Computed values

DFT-PBEsol gives Pb2AsVO6 in Pmm2 an average DOS within approximately ±0.2 eV of the Fermi level of 0.200 states/eV per atom, a degree of spin polarisation around EF of 70.96 % and a maximum local spin moment of 0.388 μ_B.
DFT-r2SCAN predicts that CdIn2GeO6 in P-6m2 (at 7.5 GPa) has an average DOS within approximately ±0.2 eV of the Fermi level of 0.072 states/eV per atom.
DFT-PBEsol predicts that LaTiSi2 in Pmn21 (+1% biaxial strain in the (001) plane, other dimensions held) has an average DOS within approximately ±0.2 eV of the Fermi level of 0.670 states/eV per atom, a total energy per atom referenced to zero strain of 3.092 meV/atom and a direction-averaged in-plane stress σip (positive for tension) of 2.434 GPa.
DFT-PBE gives CuPtNiGa in F-43m an average DOS within approximately ±0.2 eV of the Fermi level of 0.542 states/eV per atom and an avg. Fermi velocity vF of 5.326 10⁵ m/s.
WC predicts that TaNb3As2Sb2 in Cm has an average DOS within approximately ±0.2 eV of the Fermi level of 0.233 states/eV per atom.
DFT-PBE gives CSi3 in R3m an average DOS within approximately ±0.2 eV of the Fermi level of 0.183 states/eV per atom and an avg. Fermi velocity vF of 6.502 10⁵ m/s.
LAK gives NiFe in P-6m2 an average DOS within approximately ±0.2 eV of the Fermi level of 0.936 states/eV per atom, an avg. Fermi velocity vF of 3.196 10⁵ m/s, a degree of spin polarisation around EF of -73.91 % and a maximum local spin moment of 2.949 μ_B. In experiments on NiFe (alloy, Fm-3m), the ordered moment is 2.6 μB (for Fe, neutron diffuse scattering).
AM05 predicts that HfCo2 in Fd-3m has an average DOS within approximately ±0.2 eV of the Fermi level of 1.347 states/eV per atom, a degree of spin polarisation around EF of -4.06 % and a maximum local spin moment of 0.316 μ_B.
DFT-r2SCAN gives Pd2Si in Fm-3m an average DOS within approximately ±0.2 eV of the Fermi level of 0.572 states/eV per atom and an avg. Fermi velocity vF of 5.919 10⁵ m/s.
rSCAN gives CdCrO2 in P21/m an average DOS within approximately ±0.2 eV of the Fermi level of 0.242 states/eV per atom, a degree of spin polarisation around EF of 65.16 % and a maximum local spin moment of 3.323 μ_B.
DFT (LDA) predicts that PtSnSSe3 in P3m1 (remark: doubtful) has an average DOS within approximately ±0.2 eV of the Fermi level of 0.102 states/eV per atom.
DFT-r2SCAN gives Nb3V3As2 in R32 (+1.6% uniaxial strain along [11-20], other dimensions held) (remark: doubtful) an average DOS within approximately ±0.2 eV of the Fermi level of 0.502 states/eV per atom.
DFT-PBEsol gives PtNiGe in Pm an average DOS within approximately ±0.2 eV of the Fermi level of 0.271 states/eV per atom.
revPBE predicts that beta-MoB in Cmcm (pressurized to 10 GPa) has an average DOS within approximately ±0.2 eV of the Fermi level of 0.431 states/eV per atom and an avg. Fermi velocity vF of 5.947 10⁵ m/s.
DFT-PBE gives α-MnS in Fm-3m (+2.4% biaxial strain in the (001) plane, other dimensions held) (remark: not the ground state) an average DOS within approximately ±0.2 eV of the Fermi level of 0.454 states/eV per atom, an avg. Fermi velocity vF of 4.968 10⁵ m/s, a degree of spin polarisation around EF of 11.00 %, a maximum local spin moment of 4.154 μ_B, a total energy per atom referenced to zero strain of 7.064 meV/atom and a direction-averaged in-plane stress σip (positive for tension) of 2.494 GPa. Measurements on unstrained MnS (α, Fm-3m) find an ordered moment of 5 μB (for Mn, low temperature, neutron diffraction).
DFT (LDA) predicts that TiCo2Bi in Fm-3m (using the TiCo2Sn cell parameters) has an average DOS within approximately ±0.2 eV of the Fermi level of 1.223 states/eV per atom, an avg. Fermi velocity vF of 1.675 10⁵ m/s and a maximum local spin moment of 0.000 μ_B.
DFT-PBE predicts that Ni4AgCuSn2 in P4/mmm has an average DOS within approximately ±0.2 eV of the Fermi level of 0.561 states/eV per atom.
DFT-PBEsol gives CsCl-type TiRu (pressurized to 2 GPa) an average DOS within approximately ±0.2 eV of the Fermi level of 0.263 states/eV per atom, an avg. Fermi velocity vF of 6.976 10⁵ m/s and a m.p. of 2567 K. When TiRu (B2, Pm-3m) at ambient pressure is measured, the melting point is 2130 °C (congruent, approximate).
rSCAN predicts that Hf2Zr2CN2 in R3m ((0001) biaxial strain, ε∥ = +1.5%, ε⊥ = 0) has an average DOS within approximately ±0.2 eV of the Fermi level of 0.448 states/eV per atom.
DFT-PBE predicts that Li4NbO4 in I4/m ([100] axis strained uniaxially by +1%) has an average DOS within approximately ±0.2 eV of the Fermi level of 0.031 states/eV per atom, a total energy per atom referenced to zero strain of 0.245 meV/atom and a stress along the uniaxial loading direction (positive for tension) of 0.792 GPa.
DFT-PBEsol predicts that MoNbTe4 in P-6m2 has an average DOS within approximately ±0.2 eV of the Fermi level of 0.569 states/eV per atom.
DFT (LDA) predicts that RhPt in R-3m (+2.4% shear, axes [1-100] and [11-20]) has an average DOS within approximately ±0.2 eV of the Fermi level of 1.673 states/eV per atom and an avg. Fermi velocity vF of 4.356 10⁵ m/s.
DFT-PBEsol gives a sheet of Mo2NbS5Se an average DOS within approximately ±0.2 eV of the Fermi level of 0.359 states/eV per atom.
DFT-r2SCAN gives IrPdNi2Si2Ge2 in Pm an average DOS within approximately ±0.2 eV of the Fermi level of 0.289 states/eV per atom.